Simulation summary

DFT (r2SCAN) gives AsO8VY2 (#82) a volume of 11.8 Å³/atom.
r2SCAN+rVV10 predicts that wurtz-kesterite Li2S4SnZn has a volume of 21.1 Å³/atom.
DFT (r2SCAN) predicts that ZrAuSb (Pnma) has a density of states within about 0.4 eV of the Fermi level of 0.410 states/eV per atom, a shear modulus (Hill average) of 32.87 GPa, a Young's modulus (Hill average) of 89.37 GPa, a Poisson's ratio (Hill average) of 0.359, a longitudinal speed of sound in a polycrystal of 3.771 km/s and a transverse speed of sound in a polycrystal of 1.766 km/s.
HISS gives BiPd2Te (#187) ([1-100] axis strained uniaxially by +2.4%) a density of states within about 0.2 eV of the Fermi level of 0.359 states/eV per atom, a mean Fermi velocity of 6.888 10⁵ m/s, an energy relative to the unstrained cell of 1.691 meV/atom and a uniaxial stress, positive in tension of 1.244 GPa.
AM05 gives GeHgLi2S3Se (#8) a mean electron mass of 0.20 m_e.
TM gives Se10Ti4Zr (#164) (+1.5% shear, axes [1-100] and [11-20]) a theoretical band gap of 0.00 eV.
DFT (r2SCAN) predicts that IrIn2 (Fddd) (-1.5% biaxial strain in the (001) plane) has a density of states within about 0.4 eV of the Fermi level of 0.484 states/eV per atom, an energy relative to the unstrained cell of 6.373 meV/atom and a mean in-plane stress, positive in tension of -3.467 GPa.
SevenNet-l3i5 (machine-learned potential) predicts that MnFeAl (I4mm) (remark: doubtful: it relaxed to a cell whose proportions differ from the given one's by over 8%) has a shear modulus (Hill average) of 67.89 GPa, a Young's modulus (Hill average) of 170.7 GPa, an elastic constant C11 of 178.5 GPa, an elastic constant C12 of 73.18 GPa, an elastic constant C13 of 100.8 GPa and an elastic constant C33 of 146.5 GPa.
vdW-DF2 gives LaIrSbO6 (P312) (-4.5% biaxial strain in the (0001) plane, other dimensions held) a density of states within about 0.2 eV of the Fermi level of 0.567 states/eV per atom, a spin polarisation near the Fermi level of -82.69 % and a largest spin moment on one atom of 0.584 μB.
rev-vdW-DF2 gives AsAuS (#29) a theoretical smallest direct gap of 0.585 eV.
DFT (r2SCAN) gives Cr2Si2Y (#139) an energy of formation of -0.58 eV/atom.
hybrid DFT (HSE06) predicts that Cd2Hg3S2Te3 (#8) has a theoretical band gap of 0.23 eV.
MACE-MPA-0 (machine-learned potential) gives BaCuOS (#47) ([001] axis strained uniaxially by +1.5%) an energy relative to the unstrained cell of 0.786 meV/atom and a uniaxial stress, positive in tension of 0.803 GPa.
DFT-PBEsol gives GaInP2 (#160) (ordered R3m structure with 25% unlike-atom pairs) an energy of formation of -0.27 eV/atom.
AM05 gives VRuCoGa (P4mm) a net moment of 0.24 μB/atom. In the lab, VRuCoGa (alloy, Pm-3m) shows a saturation moment per atom of 0.21 μB (5 K, VSM magnetisation isotherm up to 40 kOe).
rSCAN predicts that CoAuSn6 (R-3) has a density of states within about 0.2 eV of the Fermi level of 0.506 states/eV per atom.